Within r2SCAN, SiYbZn (P63/mmc) is found to have a volume of 19.5 Å³ per atom.
AgIn2PS2 (I-4m2) was studied in r2SCAN+rVV10, where its volume equals 24.7 Å³ per atom.
Within r2SCAN+U, pyrophanite (manganese titanate) (R-3) is found to have a volume of 10.9 Å³ per atom. When it is measured, the volume is 10.89 Å³/atom (diffraction).
Within r2SCAN+rVV10, CdK2MgP2 (Ibam) is found to have a volume of 24.9 Å³ per atom.
ScRhSb (F-43m) was studied in PBEsol, where its volume equals 20.3 Å³ per atom.
Mg3Pd2Y (P6/mmm) was studied in PBE, where its volume equals 20.3 Å³ per atom.
Within PBEsol, BeIrSi (F-43m) is found to have a volume of 13.8 Å³ per atom.
Within r2SCAN, L12 Mg3In (Pm-3m) is found to have a volume of 22.2 Å³ per atom.
Within r2SCAN, OsSiV2 (F-43m) is found to have a volume of 13.1 Å³ per atom.
Li3MgPt2Ge2 (R3m) was studied in PBEsol, where its volume equals 14.1 Å³ per atom.
CuNa3OTe (I4mm) was studied in r2SCAN, where its volume equals 23.8 Å³ per atom.
Within r2SCAN, Ag3F3MoO3 (R3) is found to have a volume of 13.9 Å³ per atom.